Relaxed structures from a DFT study of Au on Si's site in Si2ON2 (Cmc21)

They can include metastable forms and reference structures, such as a clean host or a free molecule. Learned potentials proposed many of the starting structures, and made any amorphous part.

A periodic cell (AuN32O16Si31, net moment 1 μB), relaxed in DD-RSH-CAM with forces of up to 0.27 eV/Å left:
80
Lattice="8.8846 -5.5009 0 -8.8846 -5.5009 0 0 -5.5009 -9.712" pbc="T T T"
Si -2.964 -12.862 -9.686
Si -1.565 -10.165 -9.683
Si -2.85 -7.413 -9.692
O 4.455 -12.635 -9.593
O -4.535 -12.516 -9.542
Si 7.164 -10.093 -9.546
O 0.021 -9.939 -9.503
N 2.611 -14.429 -8.986
N 1.971 -11.724 -8.99
N 2.51 -8.985 -8.987
N 1.723 -6.429 -9.006
O -0.316 -15.146 -8.881
N -2.022 -11.645 -8.917
N 6.828 -11.641 -8.886
N -2.436 -8.896 -8.916
N 6.149 -8.876 -8.912
Si 1.574 -11.87 -7.323
Si -1.577 -11.802 -7.265
Si -6 -9.12 -7.319
Si -2.854 -9.057 -7.255
Si 2.827 -9.088 -7.299
Si 1.489 -6.351 -7.295
Si 5.935 -9.014 -7.217
Si -1.633 -6.277 -7.238
O -0.005 -12.103 -7.106
O -4.424 -9.36 -7.063
O 4.38 -9.294 -6.951
O -0.07 -6.557 -6.988
N 2.47 -13.126 -6.559
N -6.893 -10.376 -6.574
N 1.962 -10.369 -6.567
N -2.47 -13.033 -6.479
N -1.948 -10.301 -6.484
N 6.825 -10.291 -6.481
N -2.483 -7.563 -6.483
N 2.4 -7.6 -6.549
Si 1.61 -10.225 -4.894
Si -5.999 -7.5 -4.908
Si 2.88 -7.458 -4.905
Si 1.581 -4.732 -4.906
Si -1.537 -10.148 -4.824
Si -2.855 -7.415 -4.821
Si 6.04 -7.374 -4.814
Si -1.577 -4.649 -4.848
O 4.448 -7.147 -4.666
O 0.014 -4.439 -4.698
O 0.047 -9.926 -4.633
O -4.44 -7.215 -4.636
N 1.979 -11.751 -4.178
N 2.546 -8.976 -4.16
N -6.384 -9.001 -4.142
N 6.511 -8.853 -4.063
N 1.96 -6.228 -4.131
N -2.012 -6.126 -4.062
N -1.976 -11.613 -4.021
N -2.387 -8.881 -4.037
Si 2.987 -9.087 -2.506
Si -7.216 -6.392 -2.514
Si 1.562 -6.376 -2.47
Si 2.904 -3.658 -2.479
Si -2.827 -9.044 -2.385
Si -1.59 -6.297 -2.407
Si 7.373 -6.248 -2.365
Si -2.755 -3.503 -2.409
O 0.08 -11.984 -2.213
O -4.399 -9.395 -2.244
O 4.556 -9.208 -2.248
O -0.016 -6.615 -2.24
N 2.278 -10.465 -1.834
N -6.419 -7.683 -1.726
N 2.439 -7.646 -1.713
N 2.002 -4.897 -1.697
N -1.893 -10.254 -1.559
N -2.504 -7.531 -1.625
N 6.533 -7.533 -1.613
N -1.937 -4.795 -1.637
Au 1.204 -10.127 -0.244
Si 2.889 -7.447 -0.063
Si 2.836 -1.989 -0.069
Si 1.588 -4.731 -0.035

A periodic cell (AuN32O16Si31, charge -2, net moment 1 μB), relaxed in DD-RSH-CAM with forces of up to 0.18 eV/Å left:
80
Lattice="8.8846 -5.5009 0 -8.8846 -5.5009 0 0 -5.5009 -9.712" pbc="T T T"
Si -3.001 -12.886 -9.694
O 4.498 -12.49 -9.657
Si -1.572 -10.179 -9.682
Si -2.849 -7.404 -9.701
O -4.551 -12.513 -9.569
Si 7.156 -10.096 -9.55
O 0.015 -9.956 -9.495
N 1.982 -11.727 -8.98
N 2.545 -9.016 -8.984
N 1.755 -6.414 -8.958
N -2.028 -11.67 -8.926
N 6.869 -11.664 -8.894
N -6.108 -8.884 -8.942
N -2.462 -8.909 -8.922
N 6.054 -8.912 -8.938
O -0.428 -15.082 -8.807
Si 1.595 -11.88 -7.318
Si -1.562 -11.82 -7.278
Si -5.941 -9.094 -7.34
Si 2.817 -9.08 -7.294
Si 1.526 -6.32 -7.332
Si -2.839 -9.057 -7.244
Si 5.916 -9.03 -7.236
Si -1.586 -6.267 -7.247
O 0.005 -12.113 -7.11
O -4.376 -9.357 -6.924
O 4.369 -9.29 -6.913
O -0.039 -6.504 -6.927
N -6.843 -10.358 -6.557
N 1.956 -10.367 -6.558
N 2.482 -13.116 -6.534
N -2.463 -13.049 -6.495
N -1.916 -10.312 -6.5
N 6.8 -10.303 -6.481
N -2.436 -7.563 -6.485
N 2.396 -7.597 -6.538
Si 1.625 -10.229 -4.879
Si -5.997 -7.501 -4.898
Si 2.87 -7.455 -4.908
Si -1.571 -4.657 -4.859
Si 1.601 -4.724 -4.916
Si -1.53 -10.165 -4.833
Si -2.842 -7.424 -4.831
Si 6.032 -7.39 -4.831
O 4.448 -7.149 -4.681
O 0.018 -4.44 -4.71
O 0.048 -9.942 -4.633
O -4.423 -7.224 -4.638
N 1.988 -11.758 -4.188
N 2.543 -8.959 -4.165
N -6.395 -8.989 -4.118
N 6.504 -8.867 -4.07
N 1.973 -6.214 -4.119
N -2 -6.136 -4.061
N -2.003 -11.621 -4.041
N -2.381 -8.893 -4.047
Si 2.944 -9.091 -2.489
Si -7.248 -6.369 -2.512
Si 1.594 -6.37 -2.452
Si 2.878 -3.623 -2.452
Si -2.837 -9.061 -2.393
Si -1.576 -6.313 -2.404
Si 7.362 -6.275 -2.384
Si -2.781 -3.525 -2.415
O 0.04 -12.099 -2.337
O -4.414 -9.372 -2.259
O 4.536 -9.253 -2.272
O 0 -6.611 -2.243
N 2.161 -10.424 -1.918
N -6.442 -7.657 -1.705
N 2.494 -7.61 -1.708
N 1.988 -4.877 -1.684
N -1.933 -10.287 -1.575
N 6.525 -7.561 -1.625
N -2.495 -7.549 -1.63
N -1.945 -4.812 -1.639
Au 1.072 -10.098 -0.279
Si 2.942 -7.47 -0.019
Si 1.604 -4.736 -0.011
Si 2.774 -1.95 -0.021

A periodic cell (AuN32O16Si31, charge -3), relaxed in DD-RSH-CAM with forces of up to 0.23 eV/Å left:
80
Lattice="8.8846 -5.5009 0 -8.8846 -5.5009 0 0 -5.5009 -9.712" pbc="T T T"
Si -1.575 -10.189 -9.705
Si 2.804 -7.403 -9.707
O -4.489 -12.559 -9.6
O 4.51 -12.485 -9.621
Si 7.343 -10.122 -9.577
O 0.011 -9.936 -9.514
N -1.99 -11.691 -8.952
N 1.994 -11.692 -8.971
N 2.546 -8.99 -8.983
N 6.169 -8.941 -8.996
N 2.749 -14.363 -8.945
N 6.939 -11.702 -8.941
N -2.474 -8.929 -8.946
N 1.887 -6.346 -8.914
O -0.453 -15.23 -8.432
Si -1.548 -11.831 -7.298
Si 1.616 -11.846 -7.309
Si -5.951 -9.078 -7.347
Si -2.838 -9.056 -7.264
Si 2.848 -9.05 -7.296
Si 5.979 -9.062 -7.295
Si -1.521 -6.26 -7.288
Si 1.573 -6.299 -7.336
O 0.025 -12.078 -7.106
O 4.415 -9.276 -6.991
O -4.379 -9.335 -6.94
O 0.007 -6.551 -6.915
N -2.43 -13.079 -6.52
N 2.484 -13.093 -6.525
N -6.833 -10.331 -6.53
N -1.931 -10.33 -6.525
N 1.99 -10.339 -6.541
N 6.783 -10.346 -6.473
N -2.407 -7.568 -6.517
N 2.431 -7.583 -6.514
Si -1.536 -10.182 -4.857
Si 1.629 -10.197 -4.861
Si -6.004 -7.462 -4.885
Si -2.836 -7.439 -4.866
Si 2.88 -7.429 -4.894
Si 6.038 -7.421 -4.86
Si -1.581 -4.683 -4.865
Si 1.598 -4.693 -4.905
O 0.04 -9.931 -4.667
O -4.417 -7.207 -4.662
O 4.465 -7.14 -4.685
O 0.005 -4.433 -4.7
N -1.985 -11.656 -4.084
N 2.002 -11.716 -4.148
N -6.424 -8.94 -4.103
N -2.409 -8.922 -4.079
N 2.529 -8.918 -4.147
N 6.455 -8.908 -4.083
N -1.98 -6.17 -4.075
N 1.997 -6.175 -4.105
Si 2.866 -9.068 -2.456
Si -7.304 -6.298 -2.465
Si -2.845 -9.088 -2.41
Si -1.559 -6.326 -2.421
Si 1.616 -6.322 -2.441
Si 7.327 -6.3 -2.408
Si -2.85 -3.563 -2.425
Si 2.86 -3.551 -2.438
O 0 -12.152 -2.336
O -4.437 -9.317 -2.271
O 4.466 -9.326 -2.257
O 0.023 -6.573 -2.247
N 1.903 -10.283 -1.91
N -6.437 -7.578 -1.69
N -2.449 -7.578 -1.664
N 6.471 -7.592 -1.661
N 2.532 -7.545 -1.702
N -1.97 -4.832 -1.658
N 1.982 -4.821 -1.679
N -2.002 -10.341 -1.611
Au 0.812 -9.843 -0.241
Si -2.945 -7.426 -0.016
Si 2.948 -7.446 -0.004
Si 1.609 -4.701 -0.004
Si -2.841 -1.907 -0.006

A periodic cell (AuN32O16Si31, charge -4, net moment 1 μB), relaxed in DD-RSH-CAM with forces of up to 0.30 eV/Å left:
80
Lattice="8.8846 -5.5009 0 -8.8846 -5.5009 0 0 -5.5009 -9.712" pbc="T T T"
Si 2.921 -12.951 -9.694
O -4.44 -12.599 -9.654
Si 1.628 -10.177 -9.69
Si 2.842 -7.393 -9.699
Au 0.637 -15.187 -9.565
O 4.512 -12.623 -9.586
O 0.022 -9.953 -9.559
N 6.152 -9.085 -9.161
N -1.928 -11.797 -9.035
N 6.975 -11.755 -8.984
N -2.46 -9.005 -8.986
N 2.561 -8.963 -8.954
N 2.567 -14.356 -8.918
N 2.058 -11.654 -8.94
N 1.952 -6.296 -8.9
O -0.98 -13.839 -7.681
Si -1.38 -12.215 -7.388
Si 6.294 -8.984 -7.383
Si 1.709 -11.787 -7.266
Si -2.816 -9.195 -7.302
Si -5.983 -9.091 -7.326
Si 3.042 -9.057 -7.284
Si -1.532 -6.364 -7.306
Si 1.622 -6.347 -7.318
O 4.596 -9.307 -7.115
O 0.146 -11.794 -7.001
O -4.401 -9.372 -7.047
O 0.031 -6.609 -6.997
N -1.925 -10.445 -6.608
N -2.419 -7.654 -6.569
N 2.512 -13.098 -6.502
N -2.685 -12.978 -6.493
N 6.873 -10.416 -6.528
N -6.866 -10.343 -6.508
N 2.186 -10.327 -6.482
N 2.521 -7.592 -6.484
Si -1.532 -10.286 -4.977
Si 1.642 -10.204 -4.858
Si -6.002 -7.462 -4.855
Si -2.83 -7.515 -4.915
Si 5.945 -7.459 -4.867
Si -1.6 -4.73 -4.898
Si 1.565 -4.699 -4.881
Si 2.861 -7.447 -4.83
O 0.042 -9.981 -4.722
O -4.404 -7.256 -4.658
O -0.021 -4.443 -4.662
O 4.409 -7.164 -4.471
N -2.419 -9.012 -4.167
N -1.965 -11.745 -4.141
N 2.023 -11.707 -4.098
N 6.382 -8.985 -4.114
N -6.457 -8.94 -4.09
N 2.46 -8.92 -4.077
N -1.966 -6.24 -4.13
N 1.959 -6.179 -4.085
Si -2.864 -9.151 -2.515
Si -1.572 -6.372 -2.468
Si 7.314 -6.4 -2.492
Si 2.792 -9.106 -2.387
Si -7.326 -6.289 -2.413
Si 1.598 -6.323 -2.417
Si -2.903 -3.635 -2.449
Si 2.845 -3.555 -2.431
O -0.012 -12.204 -2.311
O -4.455 -9.35 -2.329
O 4.406 -9.376 -2.222
O 0.01 -6.59 -2.243
N -2.041 -10.437 -1.753
N 1.805 -10.284 -1.794
N -2.452 -7.653 -1.766
N 6.445 -7.659 -1.698
N -6.438 -7.581 -1.672
N 2.493 -7.554 -1.661
N -1.998 -4.894 -1.691
N 1.989 -4.826 -1.66
Si -2.898 -7.514 -0.095
Si 7.284 -4.714 -0.088
Si -1.561 -4.781 -0.012
Si -2.822 -1.99 -0.027

A periodic cell (AuN32O16Si31, charge -5), relaxed in DD-RSH-CAM with forces of up to 0.11 eV/Å left:
80
Lattice="8.8846 -5.5009 0 -8.8846 -5.5009 0 0 -5.5009 -9.712" pbc="T T T"
O -4.452 -12.599 -9.676
Si 1.636 -10.215 -9.706
Au 0.645 -15.277 -9.581
O 4.497 -12.625 -9.631
O 0.034 -9.954 -9.562
N 6.151 -9.041 -9.115
N -1.946 -11.766 -9.014
N 2.036 -11.702 -8.961
N 6.923 -11.724 -8.957
N -2.454 -8.983 -8.975
N 2.583 -9.01 -8.972
N 2.617 -14.41 -8.945
N 1.953 -6.361 -8.904
O -1.044 -13.76 -7.489
Si -5.988 -9.117 -7.351
Si -1.452 -12.157 -7.333
Si 1.674 -11.812 -7.287
Si -2.822 -9.16 -7.292
Si 3.037 -9.084 -7.291
Si 6.266 -8.929 -7.344
Si 1.609 -6.369 -7.333
Si -1.548 -6.329 -7.305
O 4.586 -9.334 -7.092
O 0.112 -11.737 -7.025
O -4.402 -9.359 -7.026
O 0.015 -6.607 -6.99
N -1.929 -10.397 -6.583
N -2.426 -7.628 -6.552
N 2.474 -13.132 -6.529
N -2.852 -12.877 -6.494
N -6.853 -10.377 -6.519
N 2.18 -10.357 -6.505
N 6.85 -10.394 -6.511
N 2.513 -7.618 -6.493
Si -1.528 -10.25 -4.955
Si 1.65 -10.236 -4.875
Si -6.018 -7.501 -4.889
Si -2.838 -7.491 -4.904
Si 5.922 -7.41 -4.856
Si -1.597 -4.709 -4.9
Si 1.567 -4.734 -4.899
Si 2.861 -7.473 -4.842
O 0.053 -9.969 -4.714
O -4.423 -7.265 -4.678
O -0.012 -4.46 -4.665
O 4.388 -7.159 -4.409
N 1.985 -11.765 -4.154
N -1.972 -11.706 -4.124
N -6.442 -8.984 -4.113
N -2.405 -8.977 -4.144
N 2.496 -8.959 -4.112
N 6.427 -8.936 -4.119
N -1.99 -6.208 -4.114
N 1.936 -6.218 -4.104
Si -2.857 -9.136 -2.489
Si -1.578 -6.363 -2.457
Si 7.332 -6.35 -2.468
Si -2.841 -3.591 -2.45
Si 2.847 -3.594 -2.45
Si 2.86 -9.139 -2.425
Si 1.595 -6.366 -2.432
Si -7.282 -6.314 -2.445
O 0.01 -12.155 -2.334
O -4.45 -9.356 -2.34
O 0.003 -6.603 -2.256
O 4.478 -9.318 -2.249
N 2.015 -10.378 -1.846
N -2.054 -10.41 -1.719
N -6.455 -7.641 -1.689
N -2.464 -7.629 -1.745
N 2.493 -7.595 -1.691
N 6.496 -7.632 -1.678
N -1.966 -4.87 -1.688
N 1.997 -4.869 -1.678
Si -2.902 -7.496 -0.069
Si 2.912 -7.499 -0.007
Si -1.557 -4.763 0
Si 7.34 -4.652 -0.033
Si -2.824 -1.96 -0.018
Si 2.842 -1.931 -0.007

A periodic cell (AuN32O16Si31, charge -1, net moment 2 μB), relaxed in DD-RSH-CAM:
80
Lattice="8.8846 -5.5009 0 -8.8846 -5.5009 0 0 -5.5009 -9.712" pbc="T T T"
Si -2.982 -12.867 -9.697
Si -1.559 -10.17 -9.686
Si -2.839 -7.406 -9.696
O 4.479 -12.59 -9.602
O -4.537 -12.491 -9.577
Si 7.141 -10.077 -9.56
O 0.028 -9.948 -9.498
N 1.984 -11.725 -8.987
N 2.534 -8.988 -8.987
N -6.188 -8.92 -8.958
N 1.788 -6.39 -8.955
O -0.401 -15.062 -8.886
N -2.018 -11.656 -8.926
N 6.848 -11.641 -8.895
N -2.433 -8.898 -8.921
N 6.067 -8.89 -8.931
Si 1.587 -11.87 -7.322
Si -1.565 -11.808 -7.276
Si -5.965 -9.11 -7.312
Si -2.834 -9.051 -7.253
Si 2.822 -9.074 -7.296
Si 1.515 -6.326 -7.305
Si 5.918 -9.015 -7.23
Si -1.609 -6.261 -7.248
O 0.005 -12.109 -7.111
O -4.391 -9.353 -7.004
O -0.052 -6.514 -6.965
O 4.37 -9.285 -6.915
N 2.486 -13.116 -6.552
N -6.866 -10.359 -6.552
N 1.956 -10.361 -6.569
N -2.467 -13.035 -6.492
N -1.926 -10.303 -6.496
N 6.813 -10.287 -6.485
N -2.455 -7.555 -6.488
N 2.396 -7.592 -6.539
Si 1.616 -10.219 -4.891
Si -6 -7.491 -4.904
Si 2.879 -7.449 -4.906
Si 1.59 -4.721 -4.9
Si -1.575 -4.646 -4.857
Si -1.531 -10.15 -4.831
Si -2.849 -7.412 -4.831
Si 6.038 -7.375 -4.826
O 4.451 -7.136 -4.676
O 0.015 -4.436 -4.702
O 0.048 -9.918 -4.635
O -4.433 -7.21 -4.642
N 1.969 -11.753 -4.196
N 2.549 -8.961 -4.172
N -6.392 -8.985 -4.128
N 6.509 -8.853 -4.069
N 1.971 -6.215 -4.12
N -2.005 -6.125 -4.065
N -1.986 -11.611 -4.036
N -2.389 -8.881 -4.049
Si 2.967 -9.092 -2.508
Si -7.233 -6.363 -2.517
Si 1.581 -6.369 -2.458
Si 2.886 -3.626 -2.463
Si -2.837 -9.044 -2.395
Si -1.579 -6.299 -2.409
Si 7.364 -6.252 -2.377
Si -2.766 -3.508 -2.414
O 0.056 -12.024 -2.267
O -4.412 -9.366 -2.256
O 4.549 -9.218 -2.265
O -0.004 -6.606 -2.244
N 2.227 -10.439 -1.895
N -6.441 -7.658 -1.713
N 2.47 -7.627 -1.709
N 2 -4.881 -1.689
N -1.932 -10.267 -1.575
N -2.494 -7.535 -1.632
N 6.529 -7.541 -1.62
N -1.935 -4.796 -1.641
Au 1.186 -10.075 -0.226
Si 2.916 -7.458 -0.047
Si 1.606 -4.726 -0.022
Si 2.811 -1.95 -0.046

A periodic cell (AuN32O16Si31, charge +1), relaxed in DD-RSH-CAM with forces of up to 0.18 eV/Å left:
80
Lattice="8.8846 -5.5009 0 -8.8846 -5.5009 0 0 -5.5009 -9.712" pbc="T T T"
Si -2.944 -12.855 -9.69
Si -1.559 -10.166 -9.686
Si -2.844 -7.424 -9.691
O 4.443 -12.696 -9.568
Si 7.153 -10.096 -9.562
O -4.52 -12.513 -9.541
O 0.027 -9.934 -9.504
N 1.977 -11.726 -8.985
N -6.255 -8.989 -8.992
N 2.484 -8.946 -8.982
N 1.764 -6.371 -9.024
O -0.295 -15.136 -8.921
N -2.709 -14.367 -8.911
N -2.008 -11.644 -8.916
N 6.823 -11.637 -8.891
N -2.423 -8.899 -8.912
Si 1.57 -11.864 -7.316
Si -1.573 -11.802 -7.263
Si -5.996 -9.139 -7.273
Si -2.844 -9.061 -7.255
Si 2.834 -9.083 -7.293
Si 1.484 -6.348 -7.27
Si 5.946 -9.011 -7.216
Si -1.646 -6.281 -7.239
O -0.001 -12.11 -7.099
O -4.424 -9.373 -7.084
O 4.386 -9.298 -6.972
O -0.072 -6.573 -7.034
N 2.471 -13.131 -6.566
N -6.909 -10.378 -6.556
N 1.963 -10.364 -6.564
N -2.469 -13.031 -6.477
N -1.946 -10.304 -6.482
N 6.836 -10.29 -6.484
N -2.491 -7.564 -6.484
N 2.407 -7.592 -6.549
Si 1.604 -10.22 -4.891
Si -5.995 -7.501 -4.905
Si 2.89 -7.452 -4.897
Si 1.571 -4.733 -4.881
Si -1.533 -10.145 -4.823
Si -2.86 -7.416 -4.821
Si 6.046 -7.373 -4.81
Si -1.58 -4.65 -4.844
O 4.452 -7.138 -4.658
O 0.01 -4.439 -4.681
O 0.05 -9.91 -4.628
O -4.444 -7.207 -4.636
N 1.968 -11.755 -4.178
N 2.548 -8.976 -4.157
N -6.382 -9.003 -4.141
N 6.506 -8.854 -4.062
N 1.961 -6.233 -4.121
N -2.012 -6.13 -4.064
N -1.955 -11.616 -4.021
N -2.396 -8.884 -4.041
Si 2.998 -9.095 -2.51
Si -7.217 -6.409 -2.517
Si 1.545 -6.38 -2.466
Si 2.917 -3.676 -2.484
Si -2.826 -9.038 -2.388
Si -1.595 -6.291 -2.409
Si 7.374 -6.238 -2.361
Si -2.75 -3.498 -2.408
O 0.091 -11.942 -2.151
O -4.393 -9.401 -2.232
O 4.557 -9.186 -2.238
O -0.023 -6.612 -2.231
N 2.316 -10.493 -1.821
N -6.417 -7.697 -1.736
N 2.4 -7.676 -1.697
N 2.016 -4.909 -1.691
N -1.894 -10.245 -1.565
N -2.5 -7.528 -1.627
N 6.537 -7.525 -1.611
N -1.939 -4.791 -1.638
Au 1.274 -10.153 -0.202
Si 2.88 -7.442 -0.074
Si 2.871 -1.989 -0.1
Si 1.583 -4.726 -0.038

A periodic cell (AuN32O16Si31, charge +1, net moment 2 μB), relaxed in DD-RSH-CAM with forces of up to 0.15 eV/Å left:
80
Lattice="8.8846 -5.5009 0 -8.8846 -5.5009 0 0 -5.5009 -9.712" pbc="T T T"
Si -2.954 -12.869 -9.69
Si -1.56 -10.182 -9.692
Si -2.813 -7.43 -9.702
O 4.474 -12.69 -9.601
Si 7.145 -10.104 -9.562
O -4.526 -12.507 -9.535
O 0.024 -9.94 -9.501
N 1.986 -11.714 -8.972
N 2.494 -8.967 -8.98
N 1.748 -6.411 -9.007
O -0.327 -15.152 -8.913
N 2.531 -14.352 -8.93
N -2.009 -11.657 -8.922
N 6.832 -11.649 -8.89
N -2.422 -8.91 -8.924
N 6.151 -8.882 -8.914
Si -1.576 -11.812 -7.268
Si 1.571 -11.847 -7.299
Si -2.826 -9.067 -7.266
Si 2.839 -9.079 -7.29
Si 1.492 -6.357 -7.271
Si -5.979 -9.113 -7.217
Si 5.944 -9.02 -7.218
Si -1.638 -6.286 -7.239
O 0.001 -12.109 -7.108
O -4.416 -9.389 -7.13
O 4.387 -9.303 -6.956
O -0.066 -6.574 -7.013
N -6.901 -10.37 -6.562
N 1.962 -10.352 -6.557
N 2.473 -13.114 -6.55
N -2.465 -13.04 -6.478
N -1.942 -10.311 -6.485
N 6.835 -10.299 -6.486
N -2.489 -7.575 -6.487
N 2.42 -7.589 -6.54
Si 1.605 -10.213 -4.883
Si -5.999 -7.487 -4.887
Si 2.896 -7.451 -4.89
Si 1.57 -4.73 -4.883
Si -1.532 -10.152 -4.823
Si -2.857 -7.423 -4.822
Si 6.049 -7.38 -4.812
Si -1.582 -4.658 -4.848
O 4.458 -7.135 -4.655
O 0.009 -4.443 -4.684
O 0.048 -9.902 -4.628
O -4.443 -7.211 -4.638
N 1.973 -11.746 -4.174
N 2.551 -8.972 -4.152
N -6.384 -8.997 -4.14
N 6.502 -8.865 -4.066
N 1.961 -6.225 -4.125
N -2.009 -6.139 -4.068
N -1.951 -11.625 -4.027
N -2.402 -8.893 -4.044
Si 3.001 -9.091 -2.506
Si -7.212 -6.392 -2.51
Si 1.548 -6.378 -2.472
Si 2.908 -3.666 -2.478
Si -2.832 -9.05 -2.389
Si -1.594 -6.308 -2.413
Si 7.384 -6.249 -2.369
Si -2.746 -3.51 -2.41
O 0.092 -11.955 -2.187
O -4.403 -9.402 -2.235
O 4.562 -9.183 -2.224
O -0.019 -6.626 -2.236
N 2.308 -10.479 -1.824
N -6.422 -7.691 -1.725
N 2.434 -7.648 -1.707
N 2.006 -4.906 -1.689
N -1.904 -10.26 -1.568
N -2.506 -7.539 -1.628
N 6.564 -7.544 -1.617
N -1.938 -4.808 -1.642
Au 1.211 -10.153 -0.246
Si 2.917 -7.353 -0.103
Si 2.863 -1.997 -0.081
Si 1.58 -4.717 -0.036

A periodic cell (AuN32O16Si31, charge +3, net moment 2 μB), relaxed in DD-RSH-CAM with forces of up to 0.27 eV/Å left:
80
Lattice="8.8846 -5.5009 0 -8.8846 -5.5009 0 0 -5.5009 -9.712" pbc="T T T"
Si -1.544 -10.247 -9.665
O -4.488 -12.575 -9.554
O 4.637 -12.424 -9.594
Au 1.074 -14.618 -9.491
O 0.022 -9.966 -9.425
N -6.932 -11.81 -9.174
N 2.012 -11.732 -8.97
N 7.008 -11.671 -8.977
N -1.989 -11.735 -8.911
N -2.431 -8.958 -8.929
N 2.514 -9.041 -8.948
N 6.107 -8.949 -8.893
N -5.974 -8.801 -8.924
Si 1.559 -11.855 -7.284
Si 2.819 -9.133 -7.255
Si -5.832 -8.967 -7.255
Si -1.542 -6.282 -7.302
Si 1.612 -6.22 -7.312
Si -1.586 -11.869 -7.244
Si -2.764 -9.067 -7.245
Si 5.899 -9.09 -7.197
O 0.065 -6.485 -7.201
O -0.011 -12.22 -7.103
O 4.355 -9.402 -6.889
O -4.313 -9.29 -6.885
N -6.804 -10.264 -6.611
N 2.515 -7.512 -6.643
N 2.511 -13.02 -6.465
N -1.893 -10.349 -6.513
N 1.871 -10.336 -6.487
N 6.892 -10.319 -6.529
N -2.349 -7.562 -6.517
N 6.292 -7.57 -6.466
Si 2.752 -7.394 -4.977
Si 1.599 -4.62 -4.95
Si -2.817 -7.417 -4.869
Si -1.529 -4.712 -4.878
Si -1.589 -10.201 -4.843
Si 1.533 -10.19 -4.794
Si 6.024 -7.5 -4.785
Si -5.954 -7.378 -4.814
O 0.035 -4.386 -4.774
O -4.387 -7.113 -4.631
O -0.026 -9.973 -4.527
O 4.341 -7.447 -4.266
N 2.422 -8.869 -4.163
N 1.973 -6.126 -4.173
N -2.054 -11.692 -4.086
N 6.52 -8.962 -4.07
N -6.426 -8.896 -4.134
N -2.481 -8.933 -4.112
N -1.898 -6.195 -4.085
N 2.033 -11.625 -3.936
Si 3.499 -8.451 -2.917
Si -2.96 -9.062 -2.486
Si 1.585 -6.347 -2.486
Si 2.811 -3.661 -2.501
Si -7.402 -6.529 -2.386
Si -1.518 -6.415 -2.423
Si 7.21 -6.332 -2.435
Si -2.682 -3.671 -2.409
O 4.581 -9.404 -2.302
O -0.065 -11.909 -2.209
O -4.52 -9.329 -2.244
O 0.057 -6.765 -2.231
N 2.715 -7.476 -1.772
N -2.287 -10.433 -1.691
N -6.486 -7.712 -1.671
N 6.534 -7.676 -1.653
N -2.515 -7.608 -1.67
N 1.901 -4.859 -1.704
N -1.864 -4.921 -1.628
O -0.717 -9.236 -0.36
N -7.352 -5.617 -0.358
Si 2.966 -2.173 -0.087
Si -2.911 -7.419 -0.005
Si 3.109 -7.335 -0.04
Si 1.562 -4.763 -0.02
Si 6.868 -4.685 -0.044
Si -2.747 -1.97 0

A periodic cell (AuN32O16Si31, charge +2, net moment 1 μB), relaxed in HSE06 with forces of up to 0.17 eV/Å left:
80
Lattice="8.8846 -5.5009 0 -8.8846 -5.5009 0 0 -5.5009 -9.712" pbc="T T T"
Si -2.955 -12.853 -9.69
Si -1.544 -10.179 -9.687
Si -2.805 -7.429 -9.704
O 4.489 -12.617 -9.565
Si 7.118 -10.092 -9.582
O -4.534 -12.436 -9.502
O 0.033 -9.87 -9.444
O -0.347 -15.015 -8.964
N 2.507 -14.336 -8.95
N 1.953 -11.727 -8.987
N 2.553 -9.009 -8.99
N 1.793 -6.402 -8.99
N -1.976 -11.669 -8.926
N 6.886 -11.649 -8.915
N -2.444 -8.919 -8.936
N 6.101 -8.89 -8.922
Si 1.56 -11.867 -7.305
Si -1.571 -11.827 -7.26
Si -2.831 -9.08 -7.27
Si 2.855 -9.114 -7.285
Si -5.98 -9.119 -7.246
Si 5.939 -9.039 -7.21
Si 1.504 -6.38 -7.246
Si -1.632 -6.302 -7.249
O -0.001 -12.191 -7.065
O -4.42 -9.462 -7.127
O -0.056 -6.661 -7.039
O 4.393 -9.398 -6.9
N 2.513 -13.105 -6.564
N -6.935 -10.363 -6.581
N 1.916 -10.353 -6.568
N 2.473 -7.595 -6.554
N -2.508 -13.04 -6.487
N -1.909 -10.307 -6.498
N 6.888 -10.297 -6.505
N -2.525 -7.567 -6.505
Si 1.586 -10.203 -4.892
Si -5.981 -7.477 -4.897
Si 2.905 -7.434 -4.897
Si 1.566 -4.712 -4.891
Si -1.535 -10.14 -4.827
Si -2.859 -7.41 -4.829
Si 6.043 -7.379 -4.811
Si -1.571 -4.653 -4.849
O 0.045 -9.835 -4.571
O -4.441 -7.123 -4.594
O 4.454 -7.083 -4.59
O 0.015 -4.362 -4.649
N 1.932 -11.754 -4.187
N -6.352 -8.995 -4.153
N 2.58 -8.978 -4.169
N -2.447 -8.9 -4.059
N 6.453 -8.885 -4.076
N -1.96 -6.151 -4.08
N 1.928 -6.228 -4.149
N -1.922 -11.634 -4.044
Si 3.051 -9.036 -2.541
Si -7.253 -6.451 -2.538
Si 1.541 -6.38 -2.486
Si 2.91 -3.679 -2.488
Si -2.85 -9.048 -2.397
Si -1.574 -6.329 -2.414
Si 7.352 -6.25 -2.378
Si -2.734 -3.544 -2.408
O -4.413 -9.455 -2.192
O -0.008 -6.727 -2.196
O 0.078 -11.959 -2.13
O 4.565 -9.337 -2.148
N 2.244 -10.44 -1.837
N -6.39 -7.668 -1.725
N 2.504 -7.619 -1.735
N 1.956 -4.888 -1.71
N -1.872 -4.812 -1.652
N -1.903 -10.252 -1.583
N -2.543 -7.53 -1.639
N 6.523 -7.549 -1.639
Au 1.153 -10.077 -0.291
Si 2.933 -7.345 -0.094
Si 2.888 -2.03 -0.065
Si 1.572 -4.719 -0.041
